Compound & Space group & System & Theory & Remark & Result & lab value \\
\hline
Li$_{2}$MnS$_{2}$ & #24 & - & a study of an altermagnet's splitting in HSE06 (with r²SCAN's k-mesh correction) & from a coarse k-mesh & mean AM spin splitting at the HSE06 level 0.057 eV & - \\
CsLu$_{5}$Se$_{8}$ & #12 & - & HSE06 & - & theoretical energy gap 2.37 eV & - \\
KMoO3 & Pm-3m & - & HSE06 & - & largest local moment 0.07 Bohr magnetons; saturation magnetization 0.03 T & - \\
Sr$_{2}$CaBr$_{6}$ & #62 & - & HSE06 & - & theoretical min. direct gap 5.67 eV & - \\
BaPd2Ga & Pmmn & - & r²SCAN+rVV10 & - & atomic volume 23.2 A^3/atom & - \\
Bi$_{2}$Si$_{2}$O$_{7}$ & #2 & spin-restricted & r2SCAN & - & heat of formation -2.27 eV atom⁻¹ & - \\
BaHfI6 & P312 & - & HSE06+D3 & - & theoretical min. direct gap 3.06 eV; density 5.08 g/cm³; E$_{hull}$ (compound itself excluded from the hull) 72 meV atom⁻¹ & - \\
CaFe$_{2}$SiN$_{4}$ & #31 & - & r2SCAN & - & density 4.14 g/cm³; E$_{coh}$ 5.16 eV atom⁻¹ & - \\
OsPTe & #14 & - & HSE06 & - & theoretical energy gap 1.58 eV & - \\
BaTbCuO$_{2}$(BO$_{3}$) & #100 & - & r2SCAN & - & density 6.80 g/cm³; E$_{hull}$ (compound itself excluded from the hull) -11 meV atom⁻¹ & - \\
NbRe & Pm-3m & - & PBE & - & magnetization M 0.00 Bohr magnetons per atom & - \\
antiperovskite Eu$_{3}$PbO & - & - & r²SCAN+rVV10 & - & magnetization M 4.20 Bohr magnetons per atom & - \\
KBiP2O7 & P2_1/c & - & DD-r²SCANH with spin-orbit coupling & - & offset of the lowest direct gap above the band gap computed with DD-r²SCANH 0.02 eV & - \\
Pr$_{2}$SiO$_{4}$(CN$_{2}$) & #2 & - & r2SCAN & - & heat of formation -2.55 eV atom⁻¹ & - \\
U$_{2}$BeB & #8 & - & PBE & - & heat of formation -0.04 eV atom⁻¹ & - \\
Zr$_{3}$V$_{5}$N$_{4}$ & #25 & - & PBE & - & heat of formation -1.05 eV atom⁻¹ & - \\
Pb$_{5}$S$_{2}$I$_{6}$ & #12 & - & PBE & - & atomic volume 39.0 A^3/atom & volume = 35.26 Å³/atom (diffraction) \\
BaRh$_{5}$Ge$_{2}$Sb & #63 & - & r2SCAN & - & density 9.04 g/cm³; E$_{coh}$ 4.99 eV atom⁻¹; electronic DOS g(E$_{F}$) 0.62 per eV per atom & - \\
Cs$_{2}$NiCoO$_{4}$ & #82 & - & r²SCAN+U & - & atomic volume 17.7 A^3/atom & - \\
CaGeF$_{6}$ & #163 & - & r2SCAN & - & magnetization M 0.00 Bohr magnetons per atom & - \\
TlAuSe3 & C2/c & - & vdW-DF3-opt2 & - & atomic volume 26.9 A^3/atom & - \\
Pd2IBr3 & Cc, No. 9 & - & r²SCAN with spin-orbit coupling & - & VB-edge spin splitting Δ$_{v}$ from r2SCAN 12 meV; r2SCAN-calculated Rashba SOC parameter α of the VB edge 0.12 eV Å; single-axis spin fraction at the valence band edge in r²SCAN 62 %; overall single-axis fraction of the VBM spin texture (r2SCAN) 51 %; spin splitting at the bottom of the conduction band with the r2SCAN meta-GGA 38 meV & - \\
Be$_{2}$SiO$_{4}$ & #58 & - & r2SCAN & - & heat of formation -2.85 eV atom⁻¹ & Be2SiO4 (phenakite, R-3): formation enthalpy = -2145.6 kJ/mol (298.15 K) \\
LiInSi$_{2}$Se$_{6}$ & #122 & - & HSE06 & - & theoretical energy gap 2.46 eV & - \\